Calculated properties

In experiments on FeVO4 (P-1), the ordered moment is 4.51 μB (for Fe, the largest of three sites, along the ellipse's major axis, at 2 K, by neutron diffraction).
Task: estimate the r2SCAN+U result for FeVO4 in I41md.
Answer: largest atomic moment 3.93 μB, magnetisation 0.00 T and lead of parallel spins over the best other order -71 meV per magnetic atom